DFT results

When NiFeO5P (C2/c, No. 15) (transition: Néel) is calculated with PBE force theorem, the Curie-Weiss temperature Θ_CW from force-theorem exchange parameters is -757 K, the width of the magnon spectrum from force-theorem calculations is 133 meV and the spin-wave velocity (magnetic force theorem) is 60.0 km/s.

We ran PBE force theorem on Fe2CuKO4 (P21, No. 4) (transition: Néel) and found that its Curie-Weiss temperature Θ_CW from force-theorem exchange parameters is -2076 K, its width of the magnon spectrum from force-theorem calculations is 356 meV and its spin-wave velocity (magnetic force theorem) is 125.2 km/s.

When Fe7LaBa (R-3m, No. 166) (transition: Curie) is calculated with PBE force theorem, the Curie-Weiss temperature Θ_CW from force-theorem exchange parameters is 1420 K, the width of the magnon spectrum from force-theorem calculations is 483 meV and the force-theorem spin wave stiffness coefficient is 233 meV Å².

When FeMnAs (P-62m, No. 189) (transition: Curie) is calculated with PBE force theorem, the Curie-Weiss temperature Θ_CW from force-theorem exchange parameters is 982 K, the width of the magnon spectrum from force-theorem calculations is 388 meV and the force-theorem spin wave stiffness coefficient is 381 meV Å².

We ran PBE force theorem on MnNbAs (Pnma, No. 62) (transition: Néel) and found that its Curie-Weiss temperature Θ_CW from force-theorem exchange parameters is 224 K, its width of the magnon spectrum from force-theorem calculations is 196 meV and its spin-wave velocity (magnetic force theorem) is 31.6 km/s.

When TcNiO3 (R32, No. 155) (transition: Néel) is calculated with PBE force theorem, the Curie-Weiss temperature Θ_CW from force-theorem exchange parameters is -671 K, the width of the magnon spectrum from force-theorem calculations is 304 meV and the spin-wave velocity (magnetic force theorem) is 94.0 km/s.

When NiMgO2 (P4/mmm, No. 123) (transition: Néel) is calculated with PBE force theorem, the Curie-Weiss temperature Θ_CW from force-theorem exchange parameters is -712 K, the width of the magnon spectrum from force-theorem calculations is 344 meV and the spin-wave velocity (magnetic force theorem) is 127.2 km/s.

We ran PBE force theorem on Mn2ZnSe4 (Fd-3m, No. 227) (transition: Curie) and found that its Curie-Weiss temperature Θ_CW from force-theorem exchange parameters is 274 K, its width of the magnon spectrum from force-theorem calculations is 47 meV and its force-theorem spin wave stiffness coefficient is 249 meV Å². In experiments on it, the Curie-Weiss temperature is -560 K (spinel).

When Fe3Mn3Si2P (P-62m, No. 189) (transition: Curie) is calculated with PBE force theorem, the Curie-Weiss temperature Θ_CW from force-theorem exchange parameters is 1253 K, the width of the magnon spectrum from force-theorem calculations is 604 meV and the force-theorem spin wave stiffness coefficient is 368 meV Å².

We ran PBE force theorem on Co3Mn2Y (P6/mmm, No. 191) (transition: Curie) and found that its Curie-Weiss temperature Θ_CW from force-theorem exchange parameters is 566 K, its width of the magnon spectrum from force-theorem calculations is 500 meV and its force-theorem spin wave stiffness coefficient is 254 meV Å².

We ran PBE force theorem on rhombohedral double perovskite lanthanum nickel manganite (transition: Curie) and found that its Curie-Weiss temperature Θ_CW from force-theorem exchange parameters is 258 K. In the lab, LaMn0.5Ni0.5O3 (alloy, orthorhombic, Pnma) shows a Curie-Weiss temperature of 300 K.

We ran PBE force theorem on Bi6Mn6Li (P-62m, No. 189) (transition: Curie) and found that its Curie-Weiss temperature Θ_CW from force-theorem exchange parameters is 600 K, its width of the magnon spectrum from force-theorem calculations is 113 meV and its force-theorem spin wave stiffness coefficient is 509 meV Å².

We ran PBE force theorem on full-Heusler HfCo2Si (transition: Curie) and found that its Curie-Weiss temperature Θ_CW from force-theorem exchange parameters is 582 K, its width of the magnon spectrum from force-theorem calculations is 674 meV and its force-theorem spin wave stiffness coefficient is 398 meV Å².

We ran PBE force theorem on MnLiAs (P4/nmm, No. 129) (transition: Néel) and found that its Curie-Weiss temperature Θ_CW from force-theorem exchange parameters is -2871 K.

When NiLiF3 (P1, No. 1) (transition: Curie) is calculated with PBE force theorem, the Curie-Weiss temperature Θ_CW from force-theorem exchange parameters is -131 K.

We ran PBE force theorem on infinite-layer FeSrO2 (P4/mmm, No. 123) (transition: Néel) and found that its Curie-Weiss temperature Θ_CW from force-theorem exchange parameters is -823 K, its width of the magnon spectrum from force-theorem calculations is 164 meV and its spin-wave velocity (magnetic force theorem) is 64.0 km/s.

We ran PBE force theorem on Co4MgLa (F-43m, No. 216) (transition: Curie) and found that its Curie-Weiss temperature Θ_CW from force-theorem exchange parameters is 819 K, its width of the magnon spectrum from force-theorem calculations is 458 meV and its force-theorem spin wave stiffness coefficient is 371 meV Å².

When full-Heusler SnMnNi2 (transition: Curie) is calculated with PBE force theorem, the Curie-Weiss temperature Θ_CW from force-theorem exchange parameters is 420 K, the width of the magnon spectrum from force-theorem calculations is 82 meV and the force-theorem spin wave stiffness coefficient is 147 meV Å². When it is measured, the Curie-Weiss temperature is 357 K (L2_1) and the spin stiffness is 150 meV Å² (by inelastic neutron scattering).

When MnNiLi2O4 (P2, No. 3) (transition: Curie) is calculated with PBE force theorem, the Curie-Weiss temperature Θ_CW from force-theorem exchange parameters is -83 K.

We ran PBE force theorem on NiO (P63/mmc) (transition: Néel) and found that its Curie-Weiss temperature Θ_CW from force-theorem exchange parameters is -648 K, its width of the magnon spectrum from force-theorem calculations is 317 meV and its spin-wave velocity (magnetic force theorem) is 115.0 km/s. Experimentally, NiO (Fm-3m) has a highest magnon energy of 117 meV (roughly, at 78 K, by inelastic neutron scattering, on a crystal with four domains). Experimentally, NiO (NaCl type, Fm-3m) has a Curie-Weiss temperature of -1300 K.

When Ni4MnLa (Cmmm, No. 65) (transition: Curie) is calculated with PBE force theorem, the Curie-Weiss temperature Θ_CW from force-theorem exchange parameters is 441 K, the width of the magnon spectrum from force-theorem calculations is 82 meV and the force-theorem spin wave stiffness coefficient is 213 meV Å².

We ran PBE force theorem on Fe2CsTeSe2 (Cmcm, No. 63) (transition: Néel) and found that its Curie-Weiss temperature Θ_CW from force-theorem exchange parameters is -1243 K, its width of the magnon spectrum from force-theorem calculations is 306 meV and its spin-wave velocity (magnetic force theorem) is 111.0 km/s.

We ran PBE force theorem on Be2Mn (P63/mmc, No. 194) (transition: Néel) and found that its Curie-Weiss temperature Θ_CW from force-theorem exchange parameters is -242 K.

We ran PBE force theorem on TcFeF7 (P-1, No. 2) (transition: Néel) and found that its Curie-Weiss temperature Θ_CW from force-theorem exchange parameters is -708 K, its width of the magnon spectrum from force-theorem calculations is 128 meV and its spin-wave velocity (magnetic force theorem) is 42.8 km/s.